DFT results

tetragonal Sr$_{4}$IrAu (P4/mmm) was studied in PET-OMat-S (machine-learned potential), where its elastic constant C$_{44}$ equals 8.03 GPa, its ν$_{VRH}$ equals 0.305, its v$_{L}$ (polycrystal) equals 2.893 km s⁻¹, its speed of sound (shear waves, polycrystal) equals 1.531 km s⁻¹ and its elastic-constant Debye temperature T$_{D}$ equals 156.2 K.
Within MACE-MPA-0 (machine-learned potential), rhombohedral ordered Hf$_{0.2}$Zr$_{0.2}$Ti$_{0.6}$N (R3m) is found to have an elastic constant C$_{44}$ of 166.2 GPa and a ν$_{VRH}$ of 0.262.
Within MACE-MPA-0 (machine-learned potential), rhombohedral ordered PbS$_{0.5}$Se$_{0.25}$Te$_{0.25}$ (R$\bar{3}$m) is found to have an elastic constant C$_{44}$ of 31.89 GPa, a ν$_{VRH}$ of 0.285, a v$_{L}$ (polycrystal) of 3.101 km s⁻¹, a speed of sound (shear waves, polycrystal) of 1.699 km s⁻¹ and an elastic-constant Debye temperature T$_{D}$ of 181.6 K.
WC-type ZrSe was studied in r2SCAN, where its elastic constant C$_{44}$ equals 121.4 GPa, its ν$_{VRH}$ equals 0.241, its v$_{L}$ (polycrystal) equals 5.732 km s⁻¹, its speed of sound (shear waves, polycrystal) equals 3.349 km s⁻¹ and its elastic-constant Debye temperature T$_{D}$ equals 406.5 K.
Within SevenNet-l3i5 (machine-learned potential), tetragonal Mn$_{2}$Co$_{4}$Au$_{2}$N (I4/mmm) is found to have an elastic constant C$_{44}$ of 49.28 GPa, a highest zone-center phonon frequency of the computed cell of 709.0 cm⁻¹, a ν$_{VRH}$ of 0.392, a v$_{L}$ (polycrystal) of 4.024 km s⁻¹, a speed of sound (shear waves, polycrystal) of 1.694 km s⁻¹ and an elastic-constant Debye temperature T$_{D}$ of 245.9 K.
Within PET-OMAD-S (machine-learned potential), HfZr3Ti4N8 (R3m) is found to have an elastic constant C$_{44}$ of 184.7 GPa and a ν$_{VRH}$ of 0.254.
rhombohedral HgB$_{2}$SnO$_{6}$ (R$\bar{3}$) was studied in SevenNet-l3i5 (machine-learned potential), where its elastic constant C$_{44}$ equals 14.12 GPa, its ν$_{VRH}$ equals 0.388, its v$_{L}$ (polycrystal) equals 5.040 km s⁻¹, its speed of sound (shear waves, polycrystal) equals 2.155 km s⁻¹ and its elastic-constant Debye temperature T$_{D}$ equals 320.6 K.
Experiment gives Sc2O3 (Ia-3) a Poisson's ratio of 0.288 (polycrystal, 99.8% dense, ultrasonic pulse-echo), a longitudinal speed of sound of 8.8 km/s (at room temperature, by ultrasonic pulse-echo, on a polycrystal) and a transverse speed of sound of 4.801 km/s (polycrystal, 99.8% dense, ultrasonic pulse-echo). rhombohedral scandium(III) oxide (R$\bar{3}$c) was studied in AM05, where its elastic constant C$_{44}$ equals 86.75 GPa, its ν$_{VRH}$ equals 0.299, its v$_{L}$ (polycrystal) equals 8.620 km s⁻¹, its speed of sound (shear waves, polycrystal) equals 4.617 km s⁻¹ and its elastic-constant Debye temperature T$_{D}$ equals 678.9 K.
Within PET-MAD-S 1.6 (machine-learned potential), rhombohedral Ti$_{3}$Si$_{5}$C$_{8}$ (R3m) (remark: doubtful: the cell is unstable against strain in DFT) is found to have an elastic constant C$_{44}$ of 77.96 GPa and a ν$_{VRH}$ of 0.246.
ZrMn2P2 (I4/mmm) was studied in MACE-MPA-0 (machine-learned potential) (remark: doubtful: it relaxed to a cell whose proportions differ from the given one's by over 8%), where its elastic constant C$_{44}$ equals 92.29 GPa, its ν$_{VRH}$ equals 0.277, its v$_{L}$ (polycrystal) equals 6.392 km s⁻¹, its speed of sound (shear waves, polycrystal) equals 3.549 km s⁻¹ and its elastic-constant Debye temperature T$_{D}$ equals 497.0 K.
Within SevenNet-l3i5 (machine-learned potential), Mn3Fe4 (I4mm) is found to have an elastic constant C$_{44}$ of 143.3 GPa, a ν$_{VRH}$ of 0.374, a v$_{L}$ (polycrystal) of 7.330 km s⁻¹, a speed of sound (shear waves, polycrystal) of 3.292 km s⁻¹ and an elastic-constant Debye temperature T$_{D}$ of 493.0 K.
tetragonal ScPdAuAg (I$\bar{4}$m2) was studied in PET-MAD-S 1.6 (machine-learned potential) (remark: doubtful: it relaxed to a cell whose proportions differ from the given one's by over 8%), where its elastic constant C$_{44}$ equals 71.19 GPa, its ν$_{VRH}$ equals 0.334, its v$_{L}$ (polycrystal) equals 3.914 km s⁻¹, its speed of sound (shear waves, polycrystal) equals 1.954 km s⁻¹ and its elastic-constant Debye temperature T$_{D}$ equals 253.2 K.